Simulation summary

r²SCAN run on Y2WC2 (space group C2/c, no. 15), He(i) defect (remark: in a cell of 20 atoms) finished: binding energy of one added He atom = -1.82 eV, volume that one added He atom takes up = 5.2 Å³
r²SCAN+rVV10 run on Ca3Pb3Bi6Te16 (space group R-3m, no. 166), (0001) face finished: work function = 5.58 eV
r²SCAN+rVV10 run on VSbO5 (space group P4_12_12, no. 92) finished: net moment = 0.00 μB per atom
r²SCAN run on Sc2AuAl3 (space group P4_332, no. 212), spin-unpolarized finished: density = 5.71 g/cm³, cohesive energy = 4.37 eV/atom, states at Fermi level = 0.779 per eV per atom
r²SCAN run on Nb2TcB2 (space group P4/mbm) finished: bulk modulus = 286 GPa
DD-RSH-CAM with spin-orbit coupling run on RbAgZrS3 (space group Cmcm, no. 63) finished: theoretical excess of the least direct gap over the band gap by DD-RSH-CAM = 0.00 eV
r²SCAN run on Li5Te2Br (space group Imm2, no. 44) finished: density = 3.14 g/cm³, energy above competing phases = 51 meV/atom, cohesive energy = 3.00 eV/atom
HSE06 run on Be4Se3S (space group P63mc) finished: theoretical least direct gap = 3.90 eV, density = 3.88 g/cm³, energy above competing phases = 13 meV/atom
r²SCAN+rVV10 run on Zn2Sb6Te4Se5S2 (space group P-3m1, no. 164) finished: bulk modulus = 36 GPa
r²SCAN+U run on CuMnTiO4 (space group Imma) finished: net moment = 0.00 μB per atom
optB86b-vdW run on PdBi (space group P4/nmm) finished: net moment = 0.00 μB per atom
HSE06 run on olivine lithium ferrophosphate finished: net moment = 0.00 μB per atom [experiment: saturation moment per atom 0.6286 μB (orthorhombic olivine, single crystal, in a saturating field, 5 K, pulsed-field magnetization)]
r²SCAN+rVV10 run on Nb4Pt4In3Ga (space group I-42m, no. 121), (101) face finished: surface energy = 2.20 J/m²
r²SCAN+U+rVV10 run on Cs2Lu2Ti3O10 (space group C2/c, no. 15) finished: shear modulus = 47 GPa, Young's modulus = 118 GPa
r²SCAN run on K3Cu2Au11 (space group P2_1/m, no. 11) finished: bulk modulus = 74 GPa
HSE06 run on BaCaO2 (space group Pnma, no. 62) finished: theoretical band gap = 4.26 eV